Calculations on orthorhombic iron ditelluride with PBEsol yield a density of states within about 0.2 eV of the Fermi energy of 0.113 states/eV per atom.
Calculations on ordered Mg0.5Zn0.5O in P3m1 with PBEsol yield an atomic volume of 11.9 Å³/atom.
Calculations on cubic gallium arsenide (uniaxial [110] strain of +3%) with PBE (remark: without LO-TO splitting) yield an ω_max(Γ) of 250 1/cm. In experiments on unstrained GaAs (F-43m), the highest zone-centre phonon is 269.1 cm⁻¹ (polycrystal, 295 K, micro-Raman).
Calculations on Sn2GeSiO6 in R3 with PBEsol yield an electron band mass of 0.88 mₑ.
With CHGNet 0.3.0 (machine-learned potential), we obtain for F3HgRb in Pm-3m ((001)-plane biaxial strain: +2%) an atomic volume of 20.2 Å³/atom. In the lab, unstrained F3HgRb (Pm-3m) shows a volume of 17.86 Å³/atom (diffraction).
Calculations on cobalt in Fm-3m (uniaxial [110] strain of -0.5%) with PW91 yield a calculated E_g of 0.00 eV. When unstrained Co (A1, Fm-3m) is measured, the band gap is 0 eV (metallic, no gap).
Calculations on Ca3O8PSb in R3m with HSE06 yield a calculated minimum vertical band gap of 5.098 eV.
With PBEsol, we obtain for TiMoN2 in P3m1 a formation enthalpy of -0.94 eV per atom.
With PBEsol, we obtain for TaHf2C2Si in P3m1 a density of states within about 0.4 eV of the Fermi energy of 0.316 states/eV per atom.
With r²SCAN, we obtain for As4BaCd4Sr in P-3m1 (P = 1 GPa) a ΔV/V_0 of -1.848 %.
Calculations on an ultrathin sheet of BiSbTe3 (isotropic in-plane strain of -1.5%) with PBE+D3 yield an ionization potential of 5.11 eV.
With r²SCAN, we obtain for GeZr2O6 in Immm (remark: doubtful) a direction-averaged hole mass m_h (harmonic mean) of 1.102 mₑ.
With PBE, we obtain for Sc2SnV3 in P6_3/mmc a net magnetization of 0.00 μB/atom.
Calculations on PbSi2 in I4/mmm with PBEsol yield a density of states within about 0.2 eV of the Fermi energy of 0.464 states/eV per atom.
Calculations on MgZn4O5 in P3m1 (P3m1 order with 20% unlike pairs) with PBEsol yield a calculated E_g of 0.91 eV. As measured, Mg0.2Zn0.8O (wurtzite, P63mc) has a band gap of 3.58 eV (film, 300 K, UV-Vis transmittance and reflectance).
With PBEsol, we obtain for CrV in Pm-3m a C44 of 34.57 GPa, a Poisson's ratio (Voigt–Reuss–Hill average) of 0.385, a polycrystalline longitudinal sound velocity of 6.685 km/s, a polycrystalline shear wave velocity of 2.889 km/s and a θ_D^el of 425.7 K.
Calculations on ordered Ge0.5Sn0.5O2 in Pmn2_1 with PBEsol yield a direction-averaged hole mass m_h (harmonic mean) of 1.417 mₑ.
With PBEsol, we obtain for Al2O6TiY in R3 a formation enthalpy of -3.11 eV per atom.
Calculations on Se3Sr2Te3Zr2 in Amm2 (in the Ba2Zr2Se3Te3 lattice) with vdW-DF-cx yield a density of states within about 0.2 eV of the Fermi energy of 0.233 states/eV per atom.
Calculations on an ultrathin sheet of lead(II) oxide with PBE yield an ionization potential of 4.52 eV.
Calculations on AgInO6P2 in C2 with MACE-MPA-0+D3(BJ) (machine-learned potential) yield an atomic volume of 13.9 Å³/atom.
Calculations on niobium nitride in Fm-3m with MACE-MPA-0 (machine-learned potential) yield a VRH shear modulus G of 63.72 GPa, an E_Hill of 179.8 GPa, a C11 of 635.3 GPa, a C12 of 184.8 GPa, a C44 of 17.08 GPa and a Poisson's ratio (Voigt–Reuss–Hill average) of 0.410. When it is measured, the shear modulus is 165 GPa (Voigt average of elastic constants measured by neutron scattering), the Young's modulus is 400 GPa (sound velocity), the C11 is 608 GPa (295 K, neutron scattering), the C12 is 134 GPa (295 K, neutron scattering), the C44 is 117 GPa (295 K, neutron scattering) and the Poisson's ratio is 0.26 (sound velocity).
Calculations on PtS4Ti in P2/m with rev-vdW-DF2 (remark: doubtful: the gap is so narrow that the bands may be inverted) yield an electron band mass of 0.38 mₑ.
With rigid-ion Morse (force field), we obtain for cubic perovskite barium titanate ((111)-plane biaxial strain: +2.4%) a strain energy of 16.39 meV/atom and a mean in-plane stress σ_∥ (positive = tensile) of 8.159 GPa.
With PBE+U, we obtain for Mn9Co2ZnO16 in C2 a net magnetization of 0.04 μB/atom.
Calculations on InAlN2 in P-6m2 with r²SCAN yield a calculated E_g of 1.14 eV. In experiments on Al0.5In0.5N (alloy, wurtzite, P63mc), the optical gap is 2.56 eV (film, sputtered on sapphire, degenerate n-type 10^20-10^21 cm-3, Burstein-Moss shifted).
With PET-MAD-S 1.6 (machine-learned potential), we obtain for I6KNa2Sb in P4/m an atomic volume of 45.2 Å³/atom.
Calculations on ordered Al0.5Ga0.5N in P3m1 (ε_biax = -3% in the (11-20) plane, all other strains zero) with PET-MAD-S 1.6 (machine-learned potential) yield a min. optical phonon freq. at Γ (imag. as negative) of 188.2 1/cm.
Calculations on AsO6Pb2Ta in Amm2 (in the Pb2SbTaO6 lattice) with PBEsol yield an average distance from each atom to its closest neighbor of 1.949 Å and an average distance from the As site to its 6 nearest neighbors of 2.200 Å.
With PET-OMat-S (machine-learned potential), we obtain for LaCeAl2Sn2 in P-6m2 a C44 of 46.75 GPa.
With PBEsol, we obtain for manganese telluride in P6_3/mmc a maximum site-projected spin moment of 3.573 μB. When it is measured, the ordered moment is 4.62 μB (for Mn, at 2 K, by neutron diffraction, on a single crystal).
Calculations on chalcopyrite magnesium silicon phosphide in I-42d ((001)-plane biaxial strain: -1.5%) with LDA yield a direction-averaged hole mass m_h (harmonic mean) of 0.336 mₑ.